Calculated properties

At the r2SCAN meta-GGA level, MgSc2SiO6 (P-6m2) shows an electron effective mass of 0.66 m_e.
According to r²SCAN+rVV10, C22H12S4 (P-1) (under 1 GPa) has an electron effective mass of 2.93 m_e.
According to PET-OMat-S (machine-learned potential), GeSi2C2Sn (I-4m2) has a compression modulus of 113 GPa.
According to SevenNet-0 (machine-learned potential), Ni5Ag2Sn (I4/mmm) has a formation energy from the elements of 0.03 eV atom⁻¹.
At the LDA (VWN) level, CoRuAl (I4mm) shows a net magnetic moment μ of 0.61 μB/atom.
According to CHGNet 0.3.0 (machine-learned potential), Ba2ReNiO6 (Fm-3m) has a G_H of 35.14 GPa, an E_VRH of 95.34 GPa, an elastic stiffness coefficient c11 of 141.1 GPa, an elastic stiffness coefficient c12 of 95.63 GPa, an elastic stiffness coefficient c44 of 47.08 GPa and a ν_H of 0.357.
At the r²SCAN+D3(BJ) level, WSnS2Se2 (R3m) shows an atomic volume of 21.6 Å^3/atom.
At the r²SCAN+D3(BJ)-ATM level, C2N2S (Pbca) ((100)-plane biaxial strain: +2%) shows an atomic volume of 17.6 Å^3/atom. Measurements on unstrained C2N2S (Pbca) find a volume of 18.88 Å³/atom (diffraction).